DFT-PBE run on SnGe2SeTe2 (P3m1, #156), (11-20) surface, 8.5 Å film finished: calculated smallest direct gap = 0.856 eV
DFT-r2SCAN run on SrAgAs (P63/mmc), (11-20) surface, 6.7 Å film finished: calculated smallest direct gap = 0.146 eV
DFT-PBE run on ZrSe2 (Pca21, #29), (100) surface, 13.3 Å film finished: calculated smallest direct gap = 0.984 eV; vs lab value: bulk ZrSe2 (P-3m1): smallest direct gap 1.61 eV
PBE+D3(BJ) run on 3C-SiC (F-43m), (110) surface, 7.7 Å film, hydrogen-capped finished: calculated smallest direct gap = 2.180 eV; vs lab value: bulk SiC (3C, F-43m): smallest direct gap 6.0 eV (298 K)